Simulation summary

Bi3SbSc2Te9 in P1, triclinic, neutral V(Bi) center (site 1 of 3), 30-atom cell, from the pure elements; rVV10; defect formation energy: 1.78 eV
Ti6Pb2O in P-3m1, (10-10) surface, 20.6 Å film; LDA; DOS within ~0.2 eV of E_F: 1.122 states/eV per atom
NbNiP2 in P6_3/mmc, hexagonal; r²SCAN; calculated E_g: 0.00 eV
1T-calcium iodide, sheet, 1 layer; r2SCAN+D3(BJ); ionization potential: 7.03 eV
NaMnBi in P4/nmm, neutral Bi vacancy, 24-atom cell; mBEEF (remark: doubtful); net spin magnetization integrated over the cell: 0.178 Bohr magnetons; largest on-site spin moment: 4.117 Bohr magnetons
OTi2Zn (001) in Cmcm, orthorhombic, 10.3 Å film; GGA-PBEsol; work function φ: 3.63 eV
Ga2Ir2Ta2Zr in R-3m, rhombohedral, neutral Ir(Ta) center, 28-atom cell; r2SCAN+SOC; DOS within ~0.4 eV of E_F: 0.407 states/eV per atom
CaLa2N4Th (100) in I4/mmm, tetragonal, 5.1 Å film; HLE16; ionization potential: 3.38 eV
Hg2MgO3 in Cmc2_1, orthorhombic; r²SCAN; cell volume per atom: 15.5 Å3/atom
WAlO4 in C2/m, Sb substituting for W, 1 in 6; DD-PBE0 (remark: doubtful); net spin magnetization integrated over the cell: 1 Bohr magnetons
AsCr6N2P in I-42m, tetragonal; HSE12; DOS within ~0.4 eV of E_F: 0.225 states/eV per atom; spin polarization ratio near the Fermi energy: 63.38 %; largest on-site spin moment: 3.235 Bohr magnetons
ZrVS4 in Pc, (010) surface, 18.1 Å film; HSE03; calculated E_g: 0.37 eV
Ga8Se5Te3 in Cm, monoclinic, sheet, 1 layer; r2SCAN-L (remark: doubtful: it includes the strain energy of another functional's geometry); ΔH_f: -0.54 eV per atom
Al5Fe4Ni in P4/mmm, tetragonal, Au(Ni) center, 1 in 4; GGA-PBEsol; DOS within ~0.4 eV of E_F: 0.914 states/eV per atom; spin polarization ratio near the Fermi energy: -44.53 %; largest on-site spin moment: 1.160 Bohr magnetons
GeCr2VSe2S4 in P1; BEEF-vdW (remark: doubtful: it includes the strain energy of another functional's geometry); E_mix (ref. GeCr2VSe6 and GeCr2VS6, both R3): 14.94 meV/atom
GaHf2N (11-20) in R-3m, rhombohedral, 7.9 Å film; HSE; calculated E_g: 0.00 eV
Mg6Ag2Ga in P-3m1, neutral Ag-on-Mg antisite (next to 4 Ag, 3 Ga and 7 Mg), 36-atom cell; GGA-PBEsol; DOS within ~0.4 eV of E_F: 0.301 states/eV per atom
Mo2Ta3W (101) in P4/mmm, tetragonal, 6.1 Å film; GGA-PBEsol; surface energy: 3.52 J/m²
Mo3Ta2 (0001) in R-3m, rhombohedral, 9.3 Å film; r2SCAN+SOC; DOS within ~0.2 eV of E_F: 1.000 states/eV per atom
Al4As2GaSb3 (010) in Cm, monoclinic, 6.3 Å film; GGA-PBEsol; ionization potential: 5.04 eV
Ni3Sb in I4/mmm, tetragonal; PET-OMat-S (machine-learned potential); cell volume per atom: 12.9 Å3/atom [experiment: Ni3Sb (Pmmn): volume 13.02 Å³/atom (diffraction)]
Si3Sn in Cm, monoclinic, neutral Cu(i) center, 40-atom cell, Sn-rich; GGA-PBEsol (remark: doubtful); defect formation energy: 0.90 eV
Rh2TaZn in I4/mmm, tetragonal, Cu(Rh) center, 1 in 16; r²SCAN; a-axis lattice constant: 4.047 Å; lattice parameter c: 7.062 Å; mean dopant-site bond length (CN = 12): 2.734 Å; volume change per atom: -0.328 %
Ge2Ni5Ru2Si2 in P3m1, trigonal, neutral V(Ni) center (next to 3 Ge, 5 Ni, 3 Ru and 3 Si), 33-atom cell, from the pure elements; r²SCAN; defect formation energy: 1.07 eV